Calculated properties

We ran DFT-PBEsol on HfTi<sub>2</sub>Rh<sub>2</sub>NiAl<sub>3</sub> in No. 38 (remark: without LO-TO splitting) and found that its top zone-centre optical mode is 346 cm^-1. When rock-salt MgO (under +3% shear between [001] and [110]) is calculated with DFT (r2SCAN) (remark: without LO-TO splitting), the top zone-centre optical mode is 399 cm^-1. As measured, unstrained MgO (rocksalt, Fm-3m) has a highest zone-centre phonon of 396.5 cm⁻¹ (single crystal, 295 K, infrared reflectance). We ran DFT (r2SCAN) on BaAgAuF6 in C2 (remark: without LO-TO splitting) and found that its top zone-centre optical mode is 601 cm^-1. When InAl7N5AsP2 in Pm (-2% uniaxial strain along [010]) is calculated with DFT-PBEsol (remark: without LO-TO splitting), the top zone-centre optical mode is 710 cm^-1.